| formula | symmetry | case | theory | remark | result | lab value |
|---|---|---|---|---|---|---|
| CoPdSn2 | P-3m1 | on the lattice of CoCuSn2 | LDA | - | density of states within about 0.2 eV of the Fermi level 0.550 states/eV per atom; mean Fermi velocity 6.167 10⁵ m/s | - |
| Zn4S2SeTe | P-4m2 | - | r2SCAN | without LO-TO splitting | highest zone-center phonon frequency 309 cm-1 | - |
| ZrPdCu4 | F-43m | - | HSE06 | - | density of states within about 0.2 eV of the Fermi level 0.295 states/eV per atom; shear modulus (Hill average) 49.32 GPa; Young's modulus (Hill average) 133.4 GPa; elastic constant C11 229.2 GPa; elastic constant C12 111.3 GPa; elastic constant C44 43.77 GPa | - |
| silicon diselenide | Pa3̄, No. 205 | - | r2SCAN | - | density of states within about 0.4 eV of the Fermi level 0.359 states/eV per atom | - |
| RuAsP | Pmn2₁, No. 31 | (001) biaxial strain, ε = +3% | r2SCAN | - | volume 16.5 Å³/atom | - |
| Ge3Si2C | P3m1 | - | PET-OMat-S (machine-learned potential) | - | lowest optical phonon at the zone centre (negative if imaginary) 68.45 cm⁻¹ | - |
| Cu₅ZnAl₂ | Cmmm, No. 65 | fixed Ni₅ZnAl₂ cell | PBEsol | - | density of states within about 0.2 eV of the Fermi level 0.233 states/eV per atom | - |
| Nb₅Fe | P4/mmm, No. 123 | - | HSE06 | - | density of states within about 0.2 eV of the Fermi level 0.832 states/eV per atom; spin polarisation near the Fermi level 3.70 %; largest spin moment on one atom 2.845 μB | - |
| V₅Mo | C2/m, No. 12 | - | r2SCAN | - | volume 13.6 Å³/atom | - |
| Y₄FeRuNi₂ | I4/mmm, No. 139 | (110) biaxial strain, ε = -1.5% | r2SCAN | - | volume 18.7 Å³/atom | - |
| Rb₃K₃OTe₂ | Fmm2, No. 42 | - | r2SCAN | - | density 3.316 g/cm³; mean distance to the nearest neighbour 2.838 Å; lattice constant a 10.74 Å; lattice constant b 11.04 Å; lattice constant c 10.89 Å; mean distance from Rb to its nearest neighbour 2.619 Å | - |
| CuGaC4N4 | P-43m | +1.5% uniaxial strain along [111], other dimensions held | DD-RSH-CAM | doubtful: differences from other cells or methods may come from unequal k-meshes, smearings or other settings | theoretical band gap 7.38 eV | - |
| Hf3SeS | Cmcm | - | r2SCAN | without LO-TO splitting | highest zone-center phonon frequency 288 cm-1 | - |
| w-indium(III) nitride | - | applied [11̄00]–[0001] shear of +3% | r2SCAN | - | energy relative to the unstrained cell 2.225 meV/atom; shear stress 1.517 GPa | - |
| TiPdS2 | P-6m2 | - | PBEsol | - | density of states within about 0.2 eV of the Fermi level 0.740 states/eV per atom; mean Fermi velocity 2.912 10⁵ m/s; shear modulus (Hill average) 35.95 GPa; Young's modulus (Hill average) 96.58 GPa; elastic constant C11 124.7 GPa; elastic constant C12 51.40 GPa | - |
| MgSnBr₆ | R3̄, No. 148 | +3% (0001) biaxial strain, out-of-plane dimension fixed | PBEsol | - | lowest optical phonon at the zone centre (negative if imaginary) 45.96 cm⁻¹ | - |
| TiRhNiCu | Pmmm | on the lattice of HfRhNiCu | LDA | - | net magnetic moment 0.00 μB/atom | - |
| MgLu₂SiO₆ | R3̄, No. 148 | - | r2SCAN | - | volume 10.1 Å³/atom | - |
| La₂Rh₃Zn | R3̄m, No. 166 | - | PBEsol | - | lowest optical phonon at the zone centre (negative if imaginary) 77.28 cm⁻¹; resistivity from phonons at 300 K (in the basal plane) 42.02 μΩ cm; resistivity from phonons at 300 K (along c) 29.18 μΩ cm; electron-phonon coupling constant λ 0.527; electrons' mean free path at 300 K 4.561 nm | - |
| antimony(III) selenide | C2/m, No. 12 | - | SCAN+rVV10 | - | volume 27.2 Å³/atom | Sb2Se3 (Pnma): volume = 27.09 Å³/atom (diffraction) |
| Ir₄P₄Te₃S | R3, No. 146 | - | r2SCAN+D3(BJ)-ATM | - | mean electronic relative permittivity 15.48; long-wavelength refractive index (mean over directions) 3.934 | - |
| ordered In₀.₅Al₀.₅Sb | P3m1, No. 156 | (112̄0) biaxial strain, ε = +1.5% | r2SCAN | - | lattice constant a 4.527 Å; lattice constant c 7.513 Å; density 4.857 g/cm³; mean distance to the nearest neighbour 2.739 Å; shortest distance from Sb to its first shell of neighbours 2.708 Å; longest distance from Sb to its first shell of neighbours 2.871 Å | - |
| TiVMoPt | F4̄3m, No. 216 | - | PBEsol | - | elastic Debye temperature 392.8 K | - |
| Zr₄CN₃ | I4/mmm, No. 139 | - | r2SCAN | - | volume 12.3 Å³/atom | - |
| GdNbO4 | I41/amd | on the lattice of GdVO4 | SevenNet-l3i5 (machine-learned potential) | - | lowest optical phonon at the zone centre (negative if imaginary) -87.62 cm⁻¹ | - |
| InHfIr₂ | I4/mmm, No. 139 | - | optPBE-vdW | - | density of states within about 0.4 eV of the Fermi level 0.257 states/eV per atom | - |
| Hf2CoN | Cmcm | - | HSE06 | - | formation energy -0.79 eV/atom | - |
| Pd₅PtGe₃ | Amm2, No. 38 | - | r2SCAN | - | density 11.51 g/cm³; mean distance to the nearest neighbour 2.517 Å; lattice constant a 3.581 Å; lattice constant b 11.48 Å; lattice constant c 6.632 Å; mean distance from Pt to its 10 nearest neighbours 2.758 Å | - |
| NbVMn₂ | Cmmm, No. 65 | - | r2SCAN | - | theoretical band gap 0.00 eV | - |
| ScInAlGaN₄ | Cm, No. 8 | - | HSE06 | doubtful: the cell and its end members may not have kept one structure | energy of mixing from ScInAl2N4 and ScInGa2N4 in the Cm structure 1.439 meV/atom | - |
| Ga₃Al₃TeSe₂S₃ | P31m, No. 157 | (0001) biaxial strain, ε = -2% | PET-OMat-S+D3(BJ) (machine-learned potential) | - | volume 23.0 Å³/atom | - |
| Rb2InLaS4 | P2/m | - | optPBE-vdW | - | hole mass (harmonic mean over directions) 0.690 m_e | - |